Q: What does vdW-DF give for 6H-ZnS [P6_3mc, #186] (-1% biaxial strain parallel to (10-10))?
A: The E(ε) − E(0) is 1.218 meV atom⁻¹ and the ⟨σ∥⟩ (tension positive) is -1.004 GPa.

Q: What does r²SCAN+D3(BJ) give for trigonal Sn2NbSSe5 [P3m1, #156] (P = 3 GPa)?
A: The DOS near EF (about ±0.2 eV) is 0.253 states/eV per atom.

Q: What does DFT (LDA) give for tetragonal InTi2Si [P4/mmm, #123] (same cell size and shape as Ti2InGa)?
A: The DOS near EF (about ±0.2 eV) is 0.642 states/eV per atom and the Fermi-surface average of vF is 3.173 10⁵ m/s.

Task: estimate the DFT (r2SCAN) result for rhombohedral Cr3S4 [R-3, #148] (P = 2 GPa).
Answer: dilatation ΔV/V -2.314 %

Q: What does DFT (r2SCAN) give for rhombohedral AlCu3Ni3Ag [R3m, #160]?
A: The DOS near EF (about ±0.2 eV) is 0.535 states/eV per atom.

Q: What does SevenNet-l3i5 (machine-learned potential) give for monoclinic WTi2ZrC4 [C2/m, #12]?
A: The isotropic shear modulus μ (Hill approximation) is 154.1 GPa, the Hill Young's modulus EH is 385.0 GPa, the Poisson's ratio (Hill) is 0.249, the polycrystalline longitudinal sound velocity is 7.647 km s⁻¹, the vt (polycrystal) is 4.421 km s⁻¹ and the elastic-constant Debye temperature TD is 656.5 K.

Task: estimate the DFT (PBEsol) result for orthorhombic W5Nb2Ta [Cmcm, #63].
Answer: cell volume per atom 16.3 Å3/atom

Q: What does DFT (LDA) give for cubic SnK2Cl6 [Fm-3m, #225] (+2% biaxial strain in (001), no Poisson relaxation)?
A: The theoretical band-gap energy is 1.98 eV.

Q: What does DFT (r2SCAN) give for tetragonal Sn2Fe2Y [I4/mmm, #139]?
A: The total magnetic moment per atom is 1.11 Bohr magnetons per atom.

Task: estimate the DFT (PBEsol) result for tetragonal Ni3IrCa2P4 [P-4m2, #115].
Answer: cell volume per atom 14.4 Å3/atom

Q: What does DFT (r2SCAN) give for cubic CoMn2Cr [Fm-3m, #225] (+0.8% biaxial strain parallel to (110))?
A: The DOS near EF (about ±0.2 eV) is 1.074 states/eV per atom, the Fermi-surface average of vF is 1.897 10⁵ m/s, the spin polarisation in the vicinity of the Fermi level is 68.86 %, the max. atomic spin moment ms is 3.401 Bohr magnetons, the orbital moment of the most magnetic element is 0.010 Bohr magnetons and the E(ε) − E(0) is 0.234 meV atom⁻¹.

Task: estimate the DFT (PBEsol) result for orthorhombic CoK2Te2 [Ibam, #72] (without spin polarization).
Answer: cell volume per atom 31.9 Å3/atom

In the lab, MoMgN2 (P63/mmc) shows a volume of 9.68 Å³/atom (298 K, diffraction).
Q: What does CHGNet 0.3.0+D3(BJ) (machine-learned potential) give for rocksaline MoMgN2?
A: The cell volume per atom is 9.6 Å3/atom.

Task: estimate the DFT (r2SCAN) result for monoclinic CdAg2SiSTe3 [Cm, #8].
Answer: harmonic mean of the directional hole effective masses 0.533 m0

Task: estimate the DFT (PBEsol) result for tetragonal Mn2HfSb2 [I4/mmm, #139].
Answer: heat of formation 0.10 eV/atom

Q: What does r²SCAN+rVV10 give for rhombohedral Mg3Be2Se2Te3 [R3m, #160] (-2% biaxial strain parallel to (0001))?
A: The cell volume per atom is 25.4 Å3/atom.

Q: What does hybrid DFT (HSE06) give for tetragonal AgHfGe2 [P4/nmm, #129]?
A: The cell volume per atom is 17.8 Å3/atom.

Q: What does hybrid DFT (HSE06) give for tetragonal InCuMg2Se4 [I-4, #82] (P = 6 GPa)?
A: The electron effective mass is 0.18 m0.

Q: What does DFT (LDA) give for trigonal Bi2Ti3ScP2 [P3m1, #156]?
A: The lowest Γ-point phonon frequency excluding acoustic modes (imaginary reported as negative) is 66.25 cm^-1.

Task: estimate the TASK result for SrSiCl6 [Fm-3m] (on the lattice of BaSiCl6).
Answer: electron effective mass 0.68 m0

Task: estimate the DFT (PBEsol) result for cubic AlIrTcTa [P-43m, #215].
Answer: cell volume per atom 14.7 Å3/atom

Task: estimate the SCAN result for cubic Al2Ir [Fm-3m, #225].
Answer: DOS near EF (about ±0.2 eV) 0.393 states/eV per atom and Fermi-surface average of vF 8.909 10⁵ m/s

Q: What does PET-MAD-S 1.6 (machine-learned potential) give for trigonal SnGe4C7 [P3m1, #156]?
A: The heat of formation is 0.83 eV/atom.

Task: estimate the hybrid DFT (HSE06) result for HfZr2VN4 [Cm].
Answer: theoretical band-gap energy 0.00 eV

Task: estimate the SCAN+rVV10 result for tetragonal PdSc2Sb3 [P-4m2, #115] (-1.5% biaxial strain parallel to (001)).
Answer: DOS near EF (about ±0.2 eV) 0.567 states/eV per atom, E(ε) − E(0) 4.496 meV atom⁻¹ and ⟨σ∥⟩ (tension positive) -2.211 GPa

Q: What does PET-OMAD-S (machine-learned potential) give for tetragonal Bi2SnCu [I-42d, #122]?
A: The cell volume per atom is 31.9 Å3/atom.

Q: What does HSE06+D3 give for In2H2FBr3 [P3m1]?
A: The cell volume per atom is 18.8 Å3/atom.

Task: estimate the AM05 result for Sc3Pd2Ga4 [P-6].
Answer: heat of formation -0.82 eV/atom

Q: What does vdW-DF3-opt1 give for trigonal Ti2WTa3C6 [P-3m1, #164] (uniaxial [11-20] strain of +0.5%)?
A: The DOS near EF (about ±0.4 eV) is 0.332 states/eV per atom, the E(ε) − E(0) is 0.403 meV atom⁻¹ and the axial stress under uniaxial loading (tensile positive) is 2.393 GPa.

Task: estimate the DFT (LDA) result for PbP [P-3m1].
Answer: cell volume per atom 22.7 Å3/atom

Q: What does DFT (r2SCAN) give for tetragonal SnAl4GeTe2 [I-4, #82] (uniaxial [110] strain of -2.4%)?
A: The E(ε) − E(0) is 4.313 meV atom⁻¹ and the axial stress under uniaxial loading (tensile positive) is -2.025 GPa.

Q: What does HISS give for monoclinic GdLaO3 [P2/c, #13] (remark: doubtful)?
A: The harmonic mean of the directional hole effective masses is 1.187 m0.